Task: estimate the SCAN result for the NaRbS(100) surface (P4/nmm) (11.6 Å film) (remark: doubtful: it includes the strain energy of another functional's geometry).
Answer: surface energy γ 0.43 J/m2

Q: What does PET-OMAD-S (machine-learned potential) give for KBiSeTe (R3m)?
A: The E_form is -0.69 eV atom⁻¹.

Q: What does SevenNet-l3i5 (machine-learned potential) give for Sr-site La in Ti4SrO8 (R-3m) (1 in 4)?
A: The energy of substitution is -0.50 eV.

Task: estimate the HSE06 result for zinc oxide (ZnO) (I4/m).
Answer: atomic volume 14.3 Å3/atom
Experiment gives ZnO (P63mc) a volume of 11.90 Å³/atom (293 K, diffraction).

Q: What does r²SCAN+SOC give for Ag5HfMg4 (P4/mmm) (remark: doubtful: it includes the strain energy of another functional's geometry)?
A: The E_form is -0.15 eV atom⁻¹.

Q: What does r²SCAN give for Mo3Nb5 (P4/mmm)?
A: The E_form is -0.12 eV atom⁻¹.

Task: estimate the PET-MAD-S 1.6 (machine-learned potential) result for the (100) surface of In4SbSe3 (I4/mmm) (5.9 Å film).
Answer: surface energy γ 0.22 J/m2

Q: What does PBEsol give for the (110) surface of Nb5Pt4Cu (P4/mmm) (7.9 Å film)?
A: The work function Φ is 4.50 eV.

Task: estimate the HSE06 result for In-site Cd in InTi4N2S (P-6m2) (1 in 4).
Answer: density of states N(E) averaged over approximately E_F ± 0.4 eV 0.369 states/eV per atom

Task: estimate the PET-OMat-S+D3(BJ) (machine-learned potential) result for a 2D slab of SnTiS3Se (Pm) (1 layer).
Answer: E_form -0.79 eV atom⁻¹

Q: What does r²SCAN give for W3MoSr2S12 (C2)?
A: The atomic volume is 23.8 Å3/atom.

Task: estimate the HSE06 result for Cr3Nb3Ta (P6mm).
Answer: density of states N(E) averaged over approximately E_F ± 0.4 eV 0.590 states/eV per atom and energy of mixing ΔE_mix (reference states: Ta4Cr3 and Nb4Cr3, both in space group P6/mmm) -0.060 meV atom⁻¹

Q: What does PBEsol give for Al7In4GeAs10Sb2 (P3m1) (middle pair) (remark: doubtful: the reference from which the result counts may be unsound)?
A: The binding energy E_b of the defect pair (negative for attraction) is -0.058 eV.

Q: What does LDA give for hexagonal diamond silicon (P63/mmc)?
A: The theoretical smallest valence-to-conduction band gap at the same k-point is 0.927 eV.
Experimentally, Si (Fd-3m) has a smallest direct gap of 3.4 eV (298 K, at Γ).

Task: estimate the r²SCAN+rVV10 result for the (100) surface of Zr2N2O (I4/mmm) (12.0 Å film).
Answer: CBM depth below vacuum 2.50 eV

Task: estimate the r²SCAN+D4 result for a neutral Te monovacancy in Zn2CdSTe2 (C222) (24-atom cell).
Answer: theoretical largest spacing between adjacent energy levels near the Fermi level 0.636 eV and theoretical highest occupied to lowest unoccupied eigenvalue gap 0.636 eV